Computed values

B1 HoS / revPBE / calculated band gap E_g 0.0 eV
rhombohedral Sb₂Se₂Te (space group R3m) / PBE+D3(BJ) / cell parameter a 4.110 Å / c-axis length 28.56 Å / D_calc 6.309 g cm⁻³ / mean distance to the closest neighbouring atom 2.910 Å / average layer spacing d_avg 9.519 Å [measured: a = 4.112, c = 29.495 Å (diffraction)]
rock-salt LuBi (space group Fm-3m), (001) surface, 9.2 Å film / LDA / DOS within ~0.2 eV of E_F 0.162 states/eV per atom
B2 RhFe(110) surface, film 10.5 angstroms in thickness / PBEsol / mean distance to the closest neighbouring atom 2.534 Å / slab thickness between the outermost nuclei 8.505 Å / shortest interatomic distance 2.479 Å
alpha-Gd(0001) surface, film 5.8 angstroms in thickness / WC / magnetic moment 7.7 μ_B/atom
phenacite-type Ge₃N₄ / HSE06@PBE / calculated band gap E_g 3.3 eV
Hf2Ta2NbC5 (space group Cm), Zr substituting for Ta (site 2 of 2), 1 in 6 / PBE (remark: doubtful: it relaxed to a cell whose proportions differ from the given one's by over 8%) / DOS within ~0.4 eV of E_F 0.273 states/eV per atom
M'-LuTaO4 (space group P2/c), (010) surface, 16.2 Å film / MACE-MPA-0 (machine-learned potential) / surface energy 0.8 J m⁻²
cubic Cr₂MgO₄ (space group Fd3̄m), manganese at the chromium position, x_Mn = 12.5% / r2SCAN (remark: not the ground state) / cell parameter a 8.368 Å / mean dopant–neighbour distance over the 6 closest atoms 2.027 Å / relative change in volume per atom 0.352 %
rhombohedral ZrSi₅C₆ (space group R3), nitrogen at the carbon position (site 4 of 4), x_N = 4.17% / PBE / cell parameter a 5.568 Å / c-axis length 15.14 Å / mean dopant–neighbour distance over the 4 closest atoms 2.038 Å / relative change in volume per atom -0.339 %
trigonal Al₃GaIn₂N₆ (space group P3m1), selenium at the nitrogen position (site 6 of 6), 1 out of 18 / LDA (remark: doubtful: it includes the strain energy of another functional's geometry) / substitution energy 3.1 eV
trigonal LuYLa₂O₆(112̄0) surface (space group P3m1), film 7.6 angstroms in thickness / PBE / EA 1.4 eV
hexagonal ordered ScTa₀.₅Nb₀.₅N₂ (space group P6̄m2) / PBE (remark: without LO-TO splitting) / highest phonon wavenumber at q = 0 (without LO–TO splitting) 675 cm⁻¹
galena (PbS), (001) face, film 15.0 angstroms in thickness / r2SCAN / surface energy 0.2 J m⁻²
orthorhombic Ni₄CoY (space group Cmmm) / MACE-MPA-0 (machine-learned potential) / volume per atom 14 Å^3/atom
ilmenite TiMgO₃(112̄0) surface, film 7.6 angstroms in thickness / LDA+U (remark: doubtful: it includes the strain energy of another functional's geometry) / surface energy 1.8 J m⁻²
NiPt₂, slab model of the (0001) surface, thickness ≈ 13 Å, indexed as {111} in the underlying cubic cell, Pd substituted for the outermost Pt / LDA / DOS within ~0.2 eV of E_F 1.723 states/eV per atom / spin polarization near the Fermi level -59.15 % / max. atomic spin moment m_s 0.888 μ_B
B1 NaCl(001) surface, film 5.6 angstroms in thickness / PBE / ionisation energy 6.8 eV [measured: NaCl (Fm-3m): ionisation energy = 8.54 eV (photoelectric threshold)]
orthorhombic Zr₃HfCN₃ (space group Amm2), neutral nitrogen on the carbon site, 32 atoms per supercell, pure elements as reference / PBEsol / formation energy -1.7 eV
TiAl3 (space group C2/m), Ta substituting for Ti, 1 in 8 / PBEsol / DOS within ~0.4 eV of E_F 0.359 states/eV per atom
tetragonal NiPd₂IrGe₂(001) surface (space group P4̄m2), film 6.4 angstroms in thickness / PBEsol (remark: doubtful: it includes the strain energy of another functional's geometry) / surface energy 1.4 J m⁻²
C49 TiSi₂(001) surface, film 3.6 angstroms in thickness / PBEsol / workfunction 4.4 eV [measured: TiSi2 (Fddd): work function = 4.53 eV (photoemission in ultrahigh vacuum)]
monoclinic ordered Hf₀.₁₂₅Ti₀.₈₇₅Si (space group Pm), neutral titanium-site vacancy (site 1 of 7), 32 atoms per supercell, pure elements as reference / PBEsol / formation energy 3.6 eV
Ti2CN (space group R-3m), neutral Ti vacancy (next to 3 C and 3 N), 32-atom cell, from the pure elements / PET-OMat-S (machine-learned potential) / formation energy 5.7 eV